Simulation summary

crystal	space group	system	method	remark	result	observed
Ta-W compound Ta5W	P4/mmm, tetragonal	-	HSE	-	formation enthalpy -0.04 eV per atom	-
wurtzite MgTe	-	shear strain of +1.5% between the [11-20] and [1-100] directions	r²SCAN	without LO-TO splitting	highest Γ-point phonon frequency 265 cm^-1	-
Na3Sr3Zn3BiAs2	Imm2, orthorhombic	-	GGA-PBEsol	doubtful: the gap is so narrow that the bands may be inverted	electron effective mass m* 0.23 mₑ	-
V3Ag	Pm-3n	-	GGA-PBEsol	-	calculated density 7.785 g/cc; mean nearest-neighbour (NN) spacing 2.475 Å; lattice parameter a 4.809 Å; average distance from the Ag site to its 12 nearest neighbors 2.688 Å	-
Sc-Rh compound ScRh5	Cmmm, orthorhombic	-	r²SCAN	-	density of states within about 0.4 eV of the Fermi energy 1.107 states/eV per atom; highest zone-center phonon frequency of the computed cell 252.9 cm^-1	-
Pt2SSeTe2	Cm, monoclinic	-	r2SCAN+rVV10+SOC	-	density of states within about 0.4 eV of the Fermi energy 0.295 states/eV per atom	-
Sn2C3Si3	R3m, rhombohedral	-	GGA-PBEsol	-	density of states within about 0.2 eV of the Fermi energy 0.240 states/eV per atom	-
C54 TiSi2	Fddd	-	GGA-PBEsol	-	density of states within about 0.2 eV of the Fermi energy 0.366 states/eV per atom; isotropically averaged Drude plasma energy 5.131 eV; ⟨ρλ⟩ (orientational average) 12.23 10⁻¹⁶ Ω m²	plasma energy 4.2 eV (optical)
La-Ir-Cu compound La2Ir2Cu	Immm, orthorhombic	-	GGA-PBEsol	-	polycrystalline longitudinal sound velocity 3.637 km/s; shear sound speed (polycrystalline) 1.495 km/s; Debye temperature (elastic) 183.4 K	-
nickel niobium vanadium oxide NiNbVO6	P1, triclinic	-	vdW-DF-C09	-	highest spin moment of any atom 1.532 Bohr magnetons	-
sodium lanthanum ruthenium hydride NaLaRuH6	F-43m, cubic	-	r²SCAN	-	static ε_r 11.9	-
Ti-Nb-Al compound TiNb3Al4	Pm, monoclinic	-	r²SCAN	-	density of states within about 0.4 eV of the Fermi energy 0.580 states/eV per atom; highest zone-center phonon frequency of the computed cell 358.7 cm^-1; mixing energy relative to TiAl and NbAl in the Pnma structure -2.401 meV atom⁻¹	-
γ-TiAl	P4/mmm, tetragonal	-2% uniaxial deformation along [001]	HISS	-	computed energy gap 0.00 eV	unstrained TiAl (phase not stated): band gap 0 eV (metallic, no gap)
magnesium phosphide Mg3P2	P-3m1, trigonal	-	GGA-PBEsol	-	minimum optical phonon frequency ω_min at the Γ point (imaginary modes negative) 162.3 cm^-1; mean high-frequency relative permittivity 9.298; average linear thermal expansion coefficient at room temperature 15.50 ppm/°C; in-plane (⊥ c) coefficient of linear thermal expansion at room temperature 13.29 ppm/°C; α_c at room temperature 19.93 ppm/°C; Grüneisen coefficient at a temperature of 300 K 1.538	-
Hf-Ru-In compound HfRu2In	Fm-3m, cubic	-	rSCAN	doubtful: it includes the strain energy of another functional's geometry	formation enthalpy -0.50 eV per atom	-
Ti-Mo-Ir compound Ti3MoIr2	Cmmm, orthorhombic	-	GGA-PBEsol	-	bulk modulus K 232 GPa	-
Al3Tl2P3S3	Pm, monoclinic	-	GGA-PBEsol	-	formation enthalpy -0.42 eV per atom	-
RaSrSTe	R3m, rhombohedral	-	r²SCAN	-	lattice parameter a 4.686 Å; c 23.26 Å; calculated density 5.329 g/cc; mean nearest-neighbour (NN) spacing 3.238 Å; minimum first-shell distance around Sr 3.162 Å; longest Sr–neighbour distance in the first coordination sphere 3.325 Å	-
Rh2CdHg3	Cmmm	+1.5% uniaxial strain along [010]	GGA-PBEsol	-	minimum optical phonon frequency ω_min at the Γ point (imaginary modes negative) 64.08 cm^-1	-
BaIr	P63/mmc	-	r²SCAN	-	lattice parameter a 5.369 Å; c 4.853 Å; calculated density 9.031 g/cc; mean nearest-neighbour (NN) spacing 2.878 Å	-
ordered Zr0.5Ti0.5Te2	C2/m, monoclinic	at 3 GPa	HSE06+D3(BJ)	-	mean atomic volume 24.6 Å3/atom	-
titanium tungsten molybdenum carbide Ti4WMo3C4	R3m, rhombohedral	-	BEEF-vdW	-	density of states within about 0.4 eV of the Fermi energy 0.752 states/eV per atom	-
Cs2CdSe2	Ibam	-	r2SCAN+D3(BJ)-ATM	-	electron effective mass m* 0.28 mₑ	-
tetragonal YNbO4	I41/a, tetragonal	-	GGA-PBEsol	-	minimum optical phonon frequency ω_min at the Γ point (imaginary modes negative) 101.2 cm^-1	-
Cu2CdHfSe2Te2	Fmm2, orthorhombic	+1% isotropic strain within the (001) plane	r²SCAN	-	minimum optical phonon frequency ω_min at the Γ point (imaginary modes negative) 41.03 cm^-1	-
rhombohedral KNbO3	R3m	-	HSE	-	mean atomic volume 12.9 Å3/atom	KNbO3 (P4mm): volume 12.98 Å³/atom (diffraction)
Ti2Rh	I4/mmm	-	AM05	-	density of states within about 0.2 eV of the Fermi energy 0.483 states/eV per atom; average v_F 4.029 10⁵ m/s	-
α-quartz SiO2	P3221, trigonal	-	rigid-ion Morse (force field)	-	mean atomic volume 12.7 Å3/atom	volume 13.03 Å³/atom (diffraction)
Nb-Cr-Mo compound Nb2Cr3Mo	R-3m, rhombohedral	(0001)-plane biaxial strain: +1%, cell clamped out of plane	rev-vdW-DF2	-	density of states within about 0.2 eV of the Fermi energy 1.286 states/eV per atom	-
HfSeTe	C2/m, monoclinic	-	N12	doubtful: it includes the strain energy of another functional's geometry	formation enthalpy -1.00 eV per atom	-
barium calcium bismuth oxide Ba4CaBi2O2	P4/mmm, tetragonal	-	r2SCAN+D3(BJ)	doubtful: it includes the strain energy of another functional's geometry	mixing energy relative to Ba5Bi2O2 and Ca5Bi2O2 in the P4/mmm structure -13.33 meV atom⁻¹	-
Ba3Mg3Sb2AsH3	R3	-	HISS	-	computed lowest direct bandgap 3.039 eV; direction-averaged hole mass m_h (harmonic mean) 0.626 mₑ; G_Hill 26.63 GPa; polycrystalline Young's modulus (Hill) 64.75 GPa; C11 93.79 GPa; C12 33.04 GPa	-